First-principles data

Calculations on the (3 1 1̄) monoclinic Pt₄IrRh₆ surface (C2/m, monoclinic) with PET-MAD, on a structure that it relaxed and DFT didn't yield an adsorption energy of N by a learned potential, which relaxed the structure of -0.42 eV, an adsorption energy of O by a learned potential, which relaxed the structure of 0.09 eV and an adsorption energy of N less that of O by a learned potential, which relaxed the structure of -0.51 eV.
Calculations on the (0001) hexagonal Be₆CuNi surface (P6̄m2, hexagonal) (spin polarisation off) with DFT (PBE) yield a surface energy of 1.9 J/m².
Calculations on rhombohedral BiHoO₃ (R3c, rhombohedral) with r2SCAN meta-GGA (remark: 4f moments left out) yield a net magnetic moment of 0.0 μB per atom.
Calculations on trigonal AgPd₂Re₂ (P3̄m1, trigonal) with r2SCAN meta-GGA yield a formation energy of 0.0 eV per atom.
With a hybrid's calculation of manganese's light (HSE06 ΔSCF on r²SCAN+U's structure, scaled to measurement), we obtain for orthorhombic ZnSr₂F₆ (Ccce, orthorhombic) an energy of Mn²⁺'s emission of 2.24 eV.
Calculations on rhombohedral GdOF with r2SCAN meta-GGA yield a density of 7.70 g/cm³, an energy above competing phases of -43 meV/atom and a cohesive energy of 6.69 eV/atom. As measured, GdOF (phase not stated) has a density of 7.67 g/cm³.
With r2SCAN meta-GGA, we obtain for the (1 0 0) C15 W₂Hf surface a surface energy of 3.4 J/m².
Calculations on rhombohedral FrSbO₃ (R3̄, rhombohedral) with HSE06 hybrid DFT yield a calculated least direct gap of 4.16 eV.